- monoclinic In2Zr2Se3S3 (Pm, No. 6): HSE06 V/N 24.6 Å3/atom
- monoclinic Rh2Pt4In7Sn (Pm, No. 6), -1.6% axial strain in the [100] direction: PBEsol V/N 20.5 Å3/atom
- tetragonal Sr2BaBN3 (P4/mmm, No. 123): PBEsol V/N 18.6 Å3/atom
- Mg2Zn3S2Se3 (Imm2), -1% biaxial strain in the (010) plane: PBEsol V/N 22.2 Å3/atom
- ScWO4 (Cmmm): r2SCAN V/N 11.6 Å3/atom
- triclinic C24H12B2N4S4 (P-1, No. 2), at 1 GPa: rVV10 V/N 11.4 Å3/atom; vs lab value: C24H12B2N4S4 (P-1) at ambient pressure: volume = 12.65 Å³/atom (173 K, diffraction)
- tetragonal CaPdZnGa2 (I-4m2, No. 119), at 2.5 GPa: MACE-MPA-0 (machine-learned potential) V/N 18.7 Å3/atom
- OsO2F4 (P61), +1.5% biaxial strain in the (0001) plane: rVV10 V/N 13.8 Å3/atom
- orthorhombic Ta4WMo3 (Pmmm, No. 47): EAM (force field) V/N 16.7 Å3/atom
- trigonal Hg3Zn3S4Se2 (P3m1, No. 156), -1.5% axial strain in the [11-20] direction: Stillinger-Weber (force field) V/N 23.2 Å3/atom
- TiSiO4 (I-4m2): PBEsol V/N 10.1 Å3/atom
- tetragonal SrAu2Ga2 (P4/nmm, No. 129): PBEsol V/N 20.9 Å3/atom
- orthorhombic Nb11W (Immm, No. 71): PBEsol V/N 17.3 Å3/atom
- orthorhombic LaCoAl4 (Cmcm, No. 63): r2SCAN V/N 18.3 Å3/atom; vs lab value: LaCoAl4 (Pmma): volume = 18.40 Å³/atom (diffraction)
- monoclinic CuAgCdSiSe2Te2 (C2, No. 5): PET-OMat-S+D3(BJ) (machine-learned potential) V/N 26.2 Å3/atom
- hexagonal Mo3InO9 (P6mm, No. 183), +2.4% axial strain in the [0001] direction: PET-OMat-S (machine-learned potential) V/N 15.1 Å3/atom
- tetragonal CdPbAs2 (I-42d, No. 122): PBEsol V/N 29.5 Å3/atom
- rhombohedral HfTa2VC3 (R3m, No. 160), -1% isotropic strain within the (0001) plane: BEEF-vdW V/N 12.1 Å3/atom
- β-PbO (Pbcm), +3.6% biaxial strain in the (100) plane: r2SCAN+rVV10 V/N 20.2 Å3/atom; vs lab value: unstrained PbO (Pbcm): volume = 19.30 Å³/atom (diffraction)
- α-AgAlO2, -0.8% axial strain in the [1-100] direction: HSE06 V/N 11.0 Å3/atom; vs lab value: unstrained AgAlO2 (P63/mmc): volume = 11.09 Å³/atom (diffraction)
- cubic Cu7Cd (Fm-3m, No. 225): r2SCAN-L V/N 12.8 Å3/atom
- orthorhombic Mo4Co2NiRu (Pmm2, No. 25): PBEsol V/N 13.1 Å3/atom
- tetragonal ScCu4Sb2 (P4_2/mnm, No. 136): PBEsol V/N 16.5 Å3/atom
- tetragonal TaPd (P4/mmm, No. 123): OFR2 V/N 15.8 Å3/atom
- SrCaZr2O6 (Pmn21): PBEsol V/N 13.2 Å3/atom
- monoclinic MgRh6Pt (C2/m, No. 12), at 5 GPa: MACE-MPA-0 (machine-learned potential) V/N 14.1 Å3/atom
- monoclinic Cd3Mg2Se3TeS (Cm, No. 8): HSE06 V/N 28.2 Å3/atom
- hexagonal Y2HfScZn12 (P-6m2, No. 187): r2SCAN V/N 17.0 Å3/atom
- orthorhombic TiOCl (Pmmn, No. 59), -1.5% axial strain in the [010] direction: r2SCAN+D3(BJ) V/N 15.9 Å3/atom; vs lab value: unstrained TiOCl (Pmmn): volume = 17.06 Å³/atom (diffraction)
- rhombohedral B5AlN4P2 (R3, No. 146), +1% isotropic strain within the (0001) plane: r2SCAN V/N 9.1 Å3/atom
- tetragonal Hf2Mn (I4/mmm, No. 139): LAK V/N 18.8 Å3/atom
- orthorhombic Ti2VPt (Ama2, No. 40): HSE06 V/N 14.9 Å3/atom